Computed values

orthorhombic La3Ge7 in No. 65; PBE; DOS near EF (about ±0.2 eV): 0.480 states/eV per atom
rhombohedral KO3Br in No. 160, ε_biax = -2% in the (0001) plane; HSE06@PBE; computed direct gap Eg,dir: 5.223 eV
tetragonal Ba4Hf3ZrO10S2 in No. 99, ε_biax = +1% in the (001) plane; PBE; hole effective mass mh* harmonically averaged over directions: 0.619 m0; E_strain: 3.059 meV/atom; half-trace of the in-plane stress tensor (compression negative): 3.085 GPa
rhombohedral SrTiO3 in No. 160; HSE06; computed direct gap Eg,dir: 4.120 eV [lab value: SrTiO3 (Pm-3m): smallest direct gap 3.74 eV (photoelectrolysis quantum efficiency)]
4H-SiC in P63mc, +1% biaxial strain in the (11-20) plane; PBE; volume: 10.7 Å^3/atom [lab value: unstrained SiC (R3m): volume 10.33 Å³/atom (diffraction)]
CsRbSnI6 in F-43m, +2.25% uniaxial strain along [111]; HSE06; computed band gap: 0.74 eV
monoclinic BaBiO3 in No. 12; PBEsol; cell length a: 10.63 Å; b: 6.137 Å; unit cell dimension c: 6.202 Å; volumetric mass density: 7.934 g/cc; average nearest-neighbor distance: 2.265 Å; ∠(a, c) of the conventional cell: 125.3 degrees [lab value: a = 4.354 Å (perovskite, pseudo-cubic cell parameter of monoclinic crystal, powder x-ray diffraction, on the paper's own axes); BaBiO3 (orthorhombic): density 7.88 g/cm³]
trigonal CdSiCS in No. 156, -0.5% axial strain in the [0001] direction; PW91; hole effective mass mh* harmonically averaged over directions: 0.485 m0
trigonal Sn4Si4C5Ge3 in No. 156, at a pressure of 6 GPa; rev-vdW-DF2; relative volume variation: -6.177 %
tetragonal Co2Cu in No. 140; PBE; net magnetic moment μ: 1.11 Bohr magnetons per atom
monoclinic RuIr2Co in No. 12, ε_biax = +0.8% in the (001) plane; PBE; cell length a: 8.913 Å; b: 2.710 Å; unit cell dimension c: 4.598 Å; volumetric mass density: 16.57 g/cc; average nearest-neighbor distance: 2.655 Å; shortest bond length from Ir to its first coordination sphere: 2.645 Å
tetragonal LuZnTlC2 in No. 115; SevenNet-0 (machine-learned potential); elastic modulus C44: 22.69 GPa
rhombohedral Y2Sc2InN5 in No. 160; PBEsol; cell length a: 3.314 Å; unit cell dimension c: 40.02 Å; volumetric mass density: 5.921 g/cc; average nearest-neighbor distance: 2.314 Å; shortest bond length from N to its first coordination sphere: 2.253 Å; longest N bond length in the first coordination shell: 2.399 Å
trigonal CSi2 in No. 164, +1.5% axial strain in the [11-20] direction; PBEsol; volume: 12.9 Å^3/atom
2H-ScCuO2 in P63/mmc; r2SCAN (remark: without LO-TO splitting); highest-frequency Γ mode without LO–TO splitting: 746 cm^-1
PdPtSe2S2, nanosheet, uniaxial strain εxx = +2.25%, x ∥ shortest lattice vector; PET-OMAD-S+D3(BJ) (machine-learned potential) (remark: without LO-TO splitting); highest-frequency Γ mode without LO–TO splitting: 424 cm^-1